tetragonal Co3Mo2Al (P4/mmm, No. 123) by DFT (PBEsol) (remark: without LO-TO splitting) -> highest Γ-point phonon frequency 362 cm-1
Ti4AuTl3 (P4/mmm) by r²SCAN+SOC -> volume 18.7 Å³/atom
Fr2TeCl6 (Fm-3m), +1.6% biaxial strain in the (110) plane by DFT (PBEsol) (remark: doubtful) -> average electron effective mass 0.68 m_0
monoclinic C5H4Br2OS2 (C2/c, No. 15) by r²SCAN+D3(BJ) -> length of lattice vector a 14.88 Å, cell length b 7.857 Å, lattice parameter c 7.380 Å, D_calc 2.429 g cm⁻³, avg. NN distance r_NN 1.364 Å, β (conventional cell) 105.4 degrees; vs lab value: a = 14.903, b = 7.88, c = 7.401 Å (single crystal, 100 K, single-crystal diffraction, on the paper's own axes)
triclinic Au4Al5 (P-1, No. 2) by HSE12s+SOC -> calculated E_gap 0.00 eV
Li6UO6 (R-3m), +1% biaxial strain in the (0001) plane by DFT (PBEsol) (remark: doubtful) -> m_h* (harmonic average over directions) 2.499 m_0
orthorhombic TiNb2TaSi4 (Pmm2, No. 25), cell parameters taken from TiMo2TaSi4 by DFT (PBEsol) -> avg. NN distance r_NN 2.590 Å, average of the 12 shortest interatomic distances from the Nb site 2.775 Å
orthorhombic MnZnF4 (Pnc2, No. 30) by PET-OMat-S (machine-learned potential) (remark: not the ground state) -> lowest zone-center optical phonon frequency (negative if imaginary) 94.78 cm-1
CoPt3Ni2Si3 (Imm2), +1.5% uniaxial strain along [001], other dimensions held by DFT (PBEsol) -> DOS within ~0.2 eV of E_F 0.712 states/eV per atom, energy relative to the unstrained structure 3.038 meV/atom, σ_uniaxial (tensile > 0) 4.649 GPa
orthorhombic BaSrMgS2I2 (Cmmm, No. 65) by hybrid DFT (HSE06) -> D_calc 4.370 g cm⁻³, avg. NN distance r_NN 2.869 Å, length of lattice vector a 7.016 Å, cell length b 17.52 Å, lattice parameter c 7.013 Å
gamma-TiAl (P4/mmm), +1% uniaxial strain along [001] by LDA (VWN) -> DOS within ~0.2 eV of E_F 0.942 states/eV per atom, mean magnitude of the group velocity on the Fermi surface 3.601 10⁵ m/s
monoclinic MnTiVS4 (Cm, No. 8) by DFT (PBEsol) -> volume 14.8 Å³/atom
tetragonal CdTiN2 (I41/amd, No. 141) by DFT (PBEsol) (remark: without LO-TO splitting) -> highest Γ-point phonon frequency 554 cm-1
monoclinic RbVS2O8 (C2/m, No. 12), cell parameters taken from KVS2O8 by DFT (PBEsol) -> DOS within ~0.4 eV of E_F 0.267 states/eV per atom, spin polarization ratio near the Fermi energy 100 %, largest single-site spin moment (m_max) 1.843 Bohr magnetons
tetragonal Ir2GeB2 (I4/mmm, No. 139) by PET-OMAD-S (machine-learned potential) -> volume 11.5 Å³/atom
monoclinic NaGaHfTe4 (Cm, No. 8) by SevenNet-0 (machine-learned potential) -> volume 32.1 Å³/atom